Simulation summary

DFT (r2SCAN) run on MgPtIn (201) surface [#62] finished: E_vac − E_F = 3.89 eV
DFT (r2SCAN) run on VMoO2 [#166] finished: modulus of rigidity (G) = 80 GPa, elastic modulus (E) = 210 GPa
r2SCAN with independent particles and HSE06's gap, at long wavelengths run on LiInSi2O6 [C2/c], gap: HSE06, wavelength: 589, thickness: 500 finished: n(0) (IPA) = 1.66, static birefringence Δn (IPA) = 0.021
DFT (r2SCAN) run on Ce2Mg2Zn15 [R-3m] finished: average volume per atom = 16.6 Å3/atom
r2SCAN+rVV10 run on ZnC4H2O4·2H2O [#14] finished: E_exfol = 39.64 meV Å⁻²
r2SCANh run on Sr5Cd3 [#140] finished: volumetric mass density = 4.03 g cm⁻³, ΔE vs. competing phases = -5 meV atom⁻¹
hybrid DFT (HSE06) run on IGZO [#160] finished: magnetic moment = 0.00 μB/atom
the study of a defect (r2SCAN, along one configuration coordinate) run on Bi14WO24 [#1], Ti_Bi finished: full width at half height of the defect luminescence band at 300 K = 0.62 eV, defect electron-phonon coupling strength (Huang-Rhys S) = 14.5
DFT (r2SCAN) run on YScSe3 [#63], neutral V_Sc finished: net moment change per monovacancy (ΔM_vac) = 0.00 μ_B
the study of adsorption in HSE06+D4 (starting from r2SCAN's structures) run on Sr3Hf2O7 (010) surface [#68], slab: large finished: energy of adsorption of fluorine from D4-corrected HSE06 = 0.844 eV
r2SCAN+U run on delafossite AgFeO2 [R-3m] finished: computed smallest valence-to-conduction band separation at the same k-point = 1.83 eV, computed E_gap with SO coupling = 1.56 eV; vs measured: optical gap 1.82 eV (3-layer polytype, powder, diffuse reflectance)
r2SCAN+rVV10 run on Sb4Se3S3 [Pmc21], (013) surface finished: γ_surf = 0.29 J/m2
r2SCAN+rVV10 run on ordered Mg0.5Cd0.5Se [#122] finished: bulk elastic modulus = 52 GPa
RPBE run on Ta3Al (110) surface [#63] finished: hydrogen adsorption energy calculated with the RPBE functional = -0.65 eV, *OH adsorption energy ΔE from RPBE = -1.48 eV, H adsorption energy minus OH adsorption energy (RPBE) = 0.83 eV
r2SCAN+rVV10 run on CuZnAuSnS4 [#82] finished: average volume per atom = 20.8 Å3/atom
r2SCAN+U run on PbBiFeTiO6 [#44] finished: formation energy from the elements = -2.03 eV atom⁻¹
DFT (r2SCAN) run on Sc3RuC4 [Immm] finished: volumetric mass density = 5.12 g cm⁻³, ΔE vs. competing phases = -93 meV atom⁻¹, cohesive energy per atom = 6.69 eV atom⁻¹, electronic DOS g(E_F) = 0.32 per eV per atom
DFT (r2SCAN) run on Ti4CO5 (001) surface [#12], slab: large finished: r²SCAN adsorption energy of H = -0.71 eV
DFT (r2SCAN) run on Ba2LuAgO4 [#123] finished: formation energy from the elements = -2.65 eV atom⁻¹
DFT (r2SCAN) run on Ni2Ge [P63/mmc] finished: volumetric mass density = 9.14 g cm⁻³, ΔE vs. competing phases = 34 meV atom⁻¹, cohesive energy per atom = 4.61 eV atom⁻¹, electronic DOS g(E_F) = 0.60 per eV per atom
HSE06+D3 run on CuZn2AlTe4 [#121] finished: magnetic moment = 0.00 μB/atom
r2SCAN+rVV10 run on phenacite-type LiZnAsO4 finished: formation energy from the elements = -1.80 eV atom⁻¹
DFT (r2SCAN) run on Zn17CoW18N36 [P-3m1] finished: average volume per atom = 9.8 Å3/atom
r2SCAN+rVV10 run on NiAs-type niobium(II) sulfide (10-10) surface [#194] finished: E_vac − E_F = 4.16 eV